First-principles data

Formula & Space group & experiment & Method & Remark & Theoretical band gap [eV] \\
\hline
LiTmO$_{2}$ & Pnma & - & HSE06 & 4f levels left out & 6.44 \\
C$_{16}$H$_{18}$N$_{4}$O$_{4}$ & P$\bar{1}$ & - & HSE06 & - & 3.12 \\
BaSr$_{7}$MnFe$_{7}$O$_{24}$ & R3m & - & HSE06 & - & 0.00 \\
TlTbW$_{2}$O$_{8}$ & C2/c & - & HSE06 & 4f levels left out & 4.22 \\
SrSeBr & Cmce & - & HSE06 & - & 0.00 \\
MgTi$_{5}$ & P$\bar{6}$m2 & - & r²SCAN & - & 0.00 \\
FeCoB & Fmmm & - & HSE06 & - & 0.00 \\
CuGe$_{2}$SiAs$_{4}$ & Fmm2 & - & r²SCAN & - & 0.00 \\
YBe$_{3}$P$_{3}$ & R$\bar{3}$ & - & HSE06 & - & 0.88 \\
VRhPt & Amm2 & - & r²SCAN & - & 0.00 \\
Ga3AlBr6 & Cmc21 & - & HSE06 & - & 3.49 \\
Fe$_{2}$Co & C2/m & - & r²SCAN & - & 0.00 \\
CrPSe$_{3}$S & C2/m & - & HSE06 & - & 1.29 \\
K$_{3}$Mg(CO$_{3}$)(PO$_{4}$) & Pmmn & - & HSE06 & - & 6.58 \\
Y2ScGaN & P4/mmm & - & r²SCAN & - & 0.00 \\
Dy$_{2}$OS$_{2}$ & P2$_{1}$/c & - & HSE06 & 4f levels left out & 3.54 \\
NaGaSeS & I2$_{1}$2$_{1}$2$_{1}$ & - & HSE06 & - & 3.29 \\
K2ZnSnBr6 & R3 & - & r2SCAN+rVV10 & - & 2.94 \\
BaAl$_{2}$Te$_{2}$Se$_{2}$ & Cccm & - & HSE06 & - & 2.89 \\
SnVO$_{4}$ & Cmmm & - & GW (G0W0@r2SCAN) & - & 1.46 \\
YTaON$_{2}$ & Pnma & YTaON2 (alloy, Pnma): band gap = 2.1 eV (diffuse reflectance) & HSE06 & - & 2.10 \\
alpha-SnS & - & band gap = 1.16 eV (orthorhombic (GeS-type, Pnma), single crystal, 20 K, x-polarised optical absorption) & r2SCAN+rVV10 & - & 0.45 \\
V$_{2}$BrCl$_{3}$ & C2/m & - & HSE06 & - & 4.16 \\
Ta4VTe4 & Pbam & - & r2SCAN+rVV10 & - & 0.00 \\
Na7Ga2P5 & P21/m & - & HSE06 & - & 1.48 \\
Nd$_{2}$(CN$_{2}$)$_{3}$ & C2/m & - & HSE06 & 4f levels left out & 3.57 \\
CuTi$_{5}$S$_{10}$ & P$\bar{1}$ & - & r²SCAN & - & 0.00 \\
Ba$_{3}$Pd$_{4}$In$_{4}$ & I$\bar{4}$3m & - & r²SCAN & - & 0.00 \\
Rb$_{2}$Tl$_{3}$NpO$_{6}$ & C2/m & - & HSE06 & - & 2.25 \\
Sr$_{3}$Ce$_{3}$NpN$_{8}$ & R$\bar{3}$m & - & HSE06 & - & 2.36 \\
Ca$_{2}$ZnO$_{3}$ & Immm & - & HSE06 & - & 4.45 \\
CsHgGeSe$_{3}$ & C2/m & - & HSE06 & - & 2.14 \\